Calculated properties

SevenNet-0 (machine-learned potential) predicts that Ba2CuAuO4 [P4/mmm] (remark: without LO-TO splitting) has a highest Γ-point phonon frequency of 545 cm⁻¹.
GGA-PBEsol predicts that MgZr3C [No. 221] (remark: without LO-TO splitting) has a highest Γ-point phonon frequency of 580 cm⁻¹.
PBEsol+U+SOC gives Zn4SSe2Te [No. 115] (remark: without LO-TO splitting) a highest Γ-point phonon frequency of 288 cm⁻¹.
GGA-PBEsol predicts that Fr2KScI6 [Fm-3m] (remark: without LO-TO splitting) has a highest Γ-point phonon frequency of 211 cm⁻¹.
GGA-PBEsol gives Ba2La2InGa3Al4 [No. 107] (at the lattice parameters of Ba2Sr2InGa3Al4) (remark: without LO-TO splitting) a highest Γ-point phonon frequency of 263 cm⁻¹.
r2SCAN meta-GGA predicts that ZnSc2SeS3 [No. 8] (at the lattice parameters of ZnGa2SeS3) (remark: without LO-TO splitting) has a highest Γ-point phonon frequency of 408 cm⁻¹.
N12-SX gives SrCaAuSb [No. 216] (remark: without LO-TO splitting) a highest Γ-point phonon frequency of 158 cm⁻¹.
MACE-MPA-0 (machine-learned potential) predicts that InAuCu2Sn8 [No. 139] (remark: without LO-TO splitting) has a highest Γ-point phonon frequency of 130 cm⁻¹.
HISS gives barium monosilicide (BaSi) [No. 63] (remark: without LO-TO splitting) a highest Γ-point phonon frequency of 348 cm⁻¹.
HSE06+D3(BJ) predicts that hafnium(IV) sulfide (HfS2) [No. 186] (remark: without LO-TO splitting) has a highest Γ-point phonon frequency of 350 cm⁻¹. As measured, HfS2 (1T, P-3m1) has a highest zone-centre phonon of 337.4 cm⁻¹ (single crystal, 300 K, Raman scattering).
GGA-PBEsol predicts that GaBAs2 [No. 115] (external pressure of 6 GPa) (remark: without LO-TO splitting) has a highest Γ-point phonon frequency of 639 cm⁻¹.
PET-MAD-S 1.6 (machine-learned potential) gives Cd5SSe3Te [No. 160] (remark: without LO-TO splitting) a highest Γ-point phonon frequency of 272 cm⁻¹.
GGA-PBEsol predicts that CuAgZnGeS4 [No. 82] (+1.12% [110]/[001] shear strain) (remark: without LO-TO splitting) has a highest Γ-point phonon frequency of 362 cm⁻¹.
MACE-MPA-0 (machine-learned potential) gives Li2CrO2 [No. 164] (remark: not the ground state; without LO-TO splitting) a highest Γ-point phonon frequency of 693 cm⁻¹.
DFT-LDA gives NbIr [P4/mmm] (-1% uniaxial strain along [100]) (remark: without LO-TO splitting) a highest Γ-point phonon frequency of 213 cm⁻¹.
GGA-PBEsol gives Sc2S2Te [No. 71] (remark: without LO-TO splitting) a highest Γ-point phonon frequency of 331 cm⁻¹.
GGA-PBEsol predicts that CaPtGe [No. 44] (external pressure of 1.5 GPa) (remark: without LO-TO splitting) has a highest Γ-point phonon frequency of 240 cm⁻¹.
GFN1-xTB (tight binding) gives ordered W0.5Mo0.5S2 [No. 187] (under uniaxial strain of -3% in the [11-20] direction) (remark: doubtful: it relaxed to a cell whose proportions differ from the given one's by over 8%; without LO-TO splitting) a highest Γ-point phonon frequency of 453 cm⁻¹.
Hartree-Fock+SOC gives LiRhF4 [No. 65] (under uniaxial strain of +2.4% in the [010] direction) (remark: without LO-TO splitting) a highest Γ-point phonon frequency of 609 cm⁻¹.
PET-MAD-S 1.6 (machine-learned potential) gives Ti2Rh [No. 139] (remark: without LO-TO splitting) a highest Γ-point phonon frequency of 333 cm⁻¹.
GGA-PBEsol gives tantalum(III) nitride (TaN) [No. 189] (external pressure of 4 GPa) (remark: without LO-TO splitting) a highest Γ-point phonon frequency of 719 cm⁻¹.
r2SCAN meta-GGA gives Rh7Al [No. 225] (remark: without LO-TO splitting) a highest Γ-point phonon frequency of 278 cm⁻¹.
r2SCAN meta-GGA predicts that Cu2CdSnSTe3 [No. 8] (external pressure of 2 GPa) (remark: without LO-TO splitting) has a highest Γ-point phonon frequency of 304 cm⁻¹.
r2SCAN meta-GGA gives Cd4HgS2Se3 [No. 160] (remark: without LO-TO splitting) a highest Γ-point phonon frequency of 285 cm⁻¹.
HSE06 hybrid DFT predicts that thallium bismuth disulfide (TlBiS2) [No. 160] (remark: without LO-TO splitting) has a highest Γ-point phonon frequency of 250 cm⁻¹.
MACE-MPA-0 (machine-learned potential) predicts that cubic antiperovskite Ca3AuN (remark: without LO-TO splitting) has a highest Γ-point phonon frequency of 282 cm⁻¹.
MACE-MPA-0 (machine-learned potential) predicts that Ti4ZrN4 [No. 87] (-3% biaxial strain parallel to (001)) (remark: without LO-TO splitting) has a highest Γ-point phonon frequency of 628 cm⁻¹.
PET-OMat-S (machine-learned potential) predicts that In7Sn2 [No. 162] (-0.8% biaxial strain parallel to (11-20)) (remark: without LO-TO splitting) has a highest Γ-point phonon frequency of 86 cm⁻¹.
HSE06 hybrid DFT predicts that TaPt [Pmma] (+2% uniaxial strain along [001]) (remark: without LO-TO splitting) has a highest Γ-point phonon frequency of 183 cm⁻¹.
BEEF-vdW gives WSiGe [P3212] (remark: without LO-TO splitting) a highest Γ-point phonon frequency of 350 cm⁻¹.
GFN1-xTB (tight binding) predicts that GaAl3P3Sb [No. 8] (external pressure of 1 GPa) (remark: without LO-TO splitting) has a highest Γ-point phonon frequency of 414 cm⁻¹.
rVV10 gives Ga2AlB2N5 [Imm2] (remark: without LO-TO splitting) a highest Γ-point phonon frequency of 966 cm⁻¹.